When CaCd3ZnTe5 (R3m) is calculated with PET-OMat-S (machine-learned potential), the volume is 36.5 Å³ per atom.

Measurements on CO2 (alpha-CO2 (cubic), Pa-3) find a highest zone-centre phonon of 2344 cm⁻¹ (film, 65 K, infrared transmission spectroscopy). We ran rVV10 on tetragonal CO2 (carbon dioxide) (P42/mnm) (at 6 GPa) (remark: without LO-TO splitting) and found that its highest zone-center phonon is 2289 cm⁻¹.

When monoclinic InKS (P21/m) (+2% biaxial strain in the (001) plane) is calculated with OFR2, the volume is 29.7 Å³ per atom.

We ran r2SCAN-L on cubic InPd4Sr (F-43m) and found that its formation energy is -0.51 eV per atom.